Calculated properties

Crystal  Space group  Case  observed  Theory  Computed min. direct gap [eV]
BN  Fmm2  +1.5% equibiaxial strain in (010)  BN (hexagonal (layered), P63/mmc): smallest direct gap 6.42 eV (film, 300 K, photocurrent excitation spectroscopy)  GW (G₀W₀@PBE)  6.064